Calculated properties

Calculations on Ni2FeMn (space group Pmmm, no. 47) (-2.4% biaxial strain in the (001) plane) with GGA-PBEsol yield a volume of 10.5 Å³ per atom.
With rev-vdW-DF2, we obtain for SnSi3C2Ge2 (space group R3m) a volume of 16.2 Å³ per atom.
Calculations on Ta2LiAgS6 (space group Cmmm, no. 65) with r²SCAN yield a volume of 20.1 Å³ per atom.
Calculations on Mg8S5Se3 (space group P3m1, no. 156) with GGA-PBEsol yield a volume of 23.8 Å³ per atom.
With r²SCAN, we obtain for PdPtSi2 (space group Pmc21, no. 26) (-1% uniaxial strain along [001]) a volume of 14.9 Å³ per atom.
Calculations on AlGa3Sb4 (space group P3m1, no. 156) with PET-OMAD-S (machine-learned potential) yield a volume of 28.7 Å³ per atom.
Calculations on cristobalite-type BPO4 (space group I-4, no. 82) with GGA-PBE yield a volume of 11.0 Å³ per atom. As measured, it has a volume of 10.38 Å³/atom (diffraction).
Calculations on cubic TiSrO3 (space group Pm-3m, no. 221) (+2% biaxial strain in the (111) plane) with RPBE yield a volume of 12.9 Å³ per atom. As measured, unstrained TiSrO3 (Pm-3m) has a volume of 11.91 Å³/atom (diffraction).
With GGA-PBE, we obtain for NiHf3Si4 (space group Pm, no. 6) a volume of 16.4 Å³ per atom.
Calculations on Sb8Te9 (space group R-3m, no. 166) with DFT-LDA yield a volume of 31.2 Å³ per atom. Measurements on it find a volume of 31.85 Å³/atom (293 K, diffraction).
Calculations on Ga2NAs (space group R3m) with PET-OMat-S (machine-learned potential) yield a volume of 17.3 Å³ per atom.
Calculations on ReMoS3Se (space group P3m1, no. 156) (-0.5% biaxial strain in the (0001) plane) with PBE+D3(BJ) yield a volume of 17.4 Å³ per atom.